{"formula": "InSbGeTe₄", "sg": "R3m", "xc": "r²SCAN+rVV10", "volume [Å³ per atom]": 30.3}
{"formula": "Sc₃CoAl₃Sn₂", "sg": "P6̄2m", "xc": "MACE-MPA-0 (machine-learned potential)", "bulk modulus [GPa]": 81}
{"formula": "In₃SbTe₂", "sg": "I4/mmm", "xc": "DFT (LDA)", "remark": "doubtful: it includes the strain energy of another functional's geometry", "energy of formation [eV per atom]": -0.22}
{"formula": "ordered In₀.₂₅Ga₀.₅Al₀.₂₅Sb", "sg": "Pmm2", "xc": "DFT-HSE06", "theoretical band gap [eV]": 0.90}
{"formula": "YHf2B6", "sg": "P6/mmm", "xc": "r²SCAN-L", "density of states within about 0.2 eV of the Fermi level [states/eV per atom]": 0.163}
{"formula": "CaMgSe2", "sg": "P4/mmm", "case": "-1.5% biaxial strain in the (100) plane, other dimensions held", "xc": "PBEsol+D3", "energy relative to the unstrained cell [meV/atom]": 4.874, "mean in-plane stress, positive in tension [GPa]": -2.367}
{"formula": "Ra2AuInO4", "sg": "P4/mmm", "case": "+0.75% biaxial strain in the (110) plane", "xc": "DFT-r2SCAN", "theoretical band gap [eV]": 1.73}
{"formula": "Cu₃Sn", "sg": "I4/mmm", "experiment": "Cu3Sn (Cmcm): resistivity = 8.93 μΩ cm (polycrystal, 295 K, van der Pauw); Cu3Sn (phase not stated): resistivity = 8.9 μΩ cm", "xc": "DFT-r2SCAN", "resistivity from phonons at 300 K (in the basal plane) [μΩ cm]": 5.452, "resistivity from phonons at 300 K (along c) [μΩ cm]": 6.252, "electron-phonon coupling constant λ": 0.278, "electrons' mean free path at 300 K [nm]": 18.13}